crystal, symmetry, system, theory, result, observed
ZrP2O6H2, "P-3m1, No. 164", -, SevenNet-0+D3(BJ) (machine-learned potential), C44 23.48 GPa; Voigt-Reuss-Hill Poisson ratio ν_VRH 0.216, -
CsKZn2P2, P-3m1, on the lattice of CsKZn2As2, PET-OMat-S (machine-learned potential), C44 12.52 GPa; Voigt-Reuss-Hill Poisson ratio ν_VRH 0.134; longitudinal wave velocity of the polycrystalline aggregate 3.711 km/s; polycrystalline shear wave velocity 2.412 km/s; Debye temperature from elastic constants 254.4 K, -
Co4NiAl5, "P4/mmm, No. 123", -, EAM (force field), C44 70.00 GPa; Voigt-Reuss-Hill Poisson ratio ν_VRH 0.394; longitudinal wave velocity of the polycrystalline aggregate 5.465 km/s; polycrystalline shear wave velocity 2.286 km/s; Debye temperature from elastic constants 326.4 K, -
NbWSi3C5, "P3m1, No. 156", -, SevenNet-l3i5 (machine-learned potential), C44 27.72 GPa; Voigt-Reuss-Hill Poisson ratio ν_VRH 0.360; longitudinal wave velocity of the polycrystalline aggregate 6.562 km/s; polycrystalline shear wave velocity 3.068 km/s; Debye temperature from elastic constants 453.8 K, -
YVO4, I41/amd, -, MACE-MPA-0 (machine-learned potential), C44 41.51 GPa; Voigt-Reuss-Hill Poisson ratio ν_VRH 0.340; longitudinal wave velocity of the polycrystalline aggregate 6.946 km/s; polycrystalline shear wave velocity 3.423 km/s; Debye temperature from elastic constants 475.3 K, "C44 48.2 GPa (zircon, 300 K, ultrasonic); YVO4 (I41/amd): Poisson's ratio 0.33 (single crystal, Nd-doped)"
Zr3VC2P2, P-3m1, -, PET-MAD-S 1.6 (machine-learned potential), C44 155.1 GPa; Voigt-Reuss-Hill Poisson ratio ν_VRH 0.219; longitudinal wave velocity of the polycrystalline aggregate 7.480 km/s; polycrystalline shear wave velocity 4.487 km/s; Debye temperature from elastic constants 606.2 K, -
MgGd3O, R-3m, -, SevenNet-0 (machine-learned potential), C44 30.39 GPa; Voigt-Reuss-Hill Poisson ratio ν_VRH 0.290; longitudinal wave velocity of the polycrystalline aggregate 3.610 km/s; polycrystalline shear wave velocity 1.964 km/s; Debye temperature from elastic constants 228.1 K, -
Pt2CoAl3, "P4/mmm, No. 123", -, PET-OMat-S (machine-learned potential), C44 77.30 GPa; Voigt-Reuss-Hill Poisson ratio ν_VRH 0.378; longitudinal wave velocity of the polycrystalline aggregate 4.757 km/s; polycrystalline shear wave velocity 2.104 km/s; Debye temperature from elastic constants 295.7 K, -